DFT results

PET-MAD-S 1.6 (machine-learned potential) gives rhombohedral Ga7P2Bi2Sb3 (R3m, No. 160) a volume per atom of 27.2 A^3/atom. r2SCAN gives Fe4InGaN2 (P-6m2) (remark: doubtful) a volume per atom of 11.4 A^3/atom. As measured, unstrained PtTe2 (P-3m1) has a volume of 24.43 Å³/atom (diffraction). revTPSS predicts that trigonal PtTe2 (P-3m1, No. 164) ((0001) plane strained biaxially by -2%) (remark: doubtful: it relaxed to a cell whose proportions differ from the given one's by over 8%) has a volume per atom of 24.5 A^3/atom. r2SCAN predicts that trigonal Mg6SeS2Te3 (P31m, No. 157) ((0001) plane strained biaxially by +1%) has a volume per atom of 28.7 A^3/atom. As measured, unstrained Au2U (P-3m1) has a volume of 20.30 Å³/atom (diffraction). LDA predicts that orthorhombic Au2U (Cmmm, No. 65) ((001) plane strained biaxially by +1%) has a volume per atom of 19.2 A^3/atom. PBEsol gives monoclinic Au2Pd6Mo (C2/m, No. 12) a volume per atom of 15.1 A^3/atom. PBEsol gives HfNb2Si2C5 (P3m1) a volume per atom of 12.8 A^3/atom. PET-OMat-S (machine-learned potential) predicts that orthorhombic CuCoMg2N2 (Pmmm, No. 47) has a volume per atom of 12.3 A^3/atom. PBEsol predicts that trigonal Sn7Si2C3 (P3m1, No. 156) (at 6 gigapascals) has a volume per atom of 18.8 A^3/atom. r2SCAN gives cubic SnHfSr2O6 (Fm-3m, No. 225) (at 10 gigapascals) a volume per atom of 13.0 A^3/atom. LDA gives orthorhombic Al2Ga3Hf3 (Pmmm, No. 47) a volume per atom of 16.9 A^3/atom. PBEsol gives rhombohedral GaBN2 (R3m, No. 160) a volume per atom of 8.6 A^3/atom. In the lab, Bi2Se2Te (R-3m) shows a volume of 29.43 Å³/atom (diffraction). r²SCAN+D3(BJ) predicts that Bi2Se2Te (R3m) has a volume per atom of 30.8 A^3/atom. r2SCAN gives orthorhombic MoNb2O8 (Cmm2, No. 35) a volume per atom of 14.0 A^3/atom. Measurements on VAgO3 (C2/c) find a volume of 14.08 Å³/atom (diffraction). PET-MAD-S 1.6 (machine-learned potential) predicts that rhombohedral VAgO3 (R-3, No. 148) has a volume per atom of 11.9 A^3/atom. rVV10 gives trigonal WVS2Se2 (P-3m1, No. 164) a volume per atom of 19.6 A^3/atom. r2SCAN gives trigonal Bi3Al2Ga (P3m1, No. 156) a volume per atom of 32.2 A^3/atom. CHGNet 0.3.0+D3(BJ) (machine-learned potential) predicts that tetragonal CTe2 (P42/mnm, No. 136) has a volume per atom of 33.9 A^3/atom. r2SCAN gives Ba3Sr5Mg (Imm2) (-0.75% biaxial strain in the (010) plane) a volume per atom of 53.3 A^3/atom. SevenNet-0+D3(BJ) (machine-learned potential) predicts that trigonal ZrHf2S4Se2 (P-3m1, No. 164) has a volume per atom of 22.3 A^3/atom. In the lab, SnMn3 (P63/mmc) shows a volume of 15.77 Å³/atom (diffraction). MACE-MPA-0 (machine-learned potential) predicts that hexagonal SnMn3 has a volume per atom of 13.9 A^3/atom. MACE-MPA-0 (machine-learned potential) gives hexagonal Ni6HfGe6 (P6/mmm, No. 191) ((0001) plane strained biaxially by +1.5%) a volume per atom of 14.0 A^3/atom. MACE-MPA-0 (machine-learned potential) gives hexagonal Fe3U2Si (P63/mmc, No. 194) a volume per atom of 14.2 A^3/atom. LDA gives tetragonal SrKSb (P4/nmm, No. 129) a volume per atom of 40.4 A^3/atom.